DFT results

compound & symmetry & case & experimental value & theory & remark & atomic volume [Å^3/atom] \\
\hline
Cd$_{5}$ZnSe$_{3}$Te$_{3}$ & P3m1 & - & - & DFT (PBEsol) & - & 30.1 \\
Nb$_{3}$WTi$_{2}$C$_{6}$ & P-3m1 & - & - & PET-OMAD-S (machine-learned potential) & - & 10.5 \\
C$_{18}$H$_{12}$F$_{4}$ & P-1 & - & volume = 10.41 Å³/atom (183 K, diffraction) & r2SCAN+D3(BJ) & - & 9.9 \\
Li$_{3}$AsSSe$_{3}$ & Cc & - & - & DFT (PBEsol) & - & 18.3 \\
Mn$_{5}$Fe & Cm & -1.6% (100) biaxial strain & - & HSE06 hybrid DFT & doubtful: the cells may differ in a second way, such as a distortion that only some of them made, so their differences needn't come from the stated change & 10.0 \\
Sn$_{2}$CdHgSe$_{4}$ & P2/m & - & - & DFT (PBEsol) & - & 24.8 \\
C$_{4}$H$_{4}$As$_{8}$ & P2$_{1}$/c & - & - & PET-OMAD-S+D3(BJ) (machine-learned potential) & - & 16.2 \\
MoNb$_{2}$AlC$_{3}$ & R3m & - & - & PET-OMat-S (machine-learned potential) & - & 11.8 \\
GdZnSi & P-6m2 & - & - & r2SCAN meta-GGA & - & 20.0 \\
Ba2Nb5O9 & P4/mmm & +2% biaxial strain in the (001) plane & unstrained Ba2Nb5O9 (P4/mmm): volume = 13.29 Å³/atom (diffraction) & HSE06 hybrid DFT & - & 13.6 \\
PuRu$_{2}$Si$_{2}$ & Fmmm & +3.6% (001) biaxial strain & - & DFT (PBEsol) & not the ground state & 16.9 \\
W$_{3}$NbSi$_{8}$ & Cmmm & - & - & DFT (PBEsol) & - & 13.7 \\
Cs$_{2}$LiRhF$_{6}$ & Fm-3m & - & - & HSE06 hybrid DFT & - & 16.0 \\
HfN & P6$_{3}$/mmc & ε_[0001] = -1.5%, uniaxial & unstrained HfN (Fm-3m): volume = 11.53 Å³/atom (diffraction) & MS-PBEl & - & 11.4 \\
Rh$_{6}$PdCu & C2/m & - & - & r2SCAN meta-GGA & - & 13.6 \\
75R-SiC & R3m & - & volume = 10.34 Å³/atom (diffraction) & MEAM (force field) & - & 10.4 \\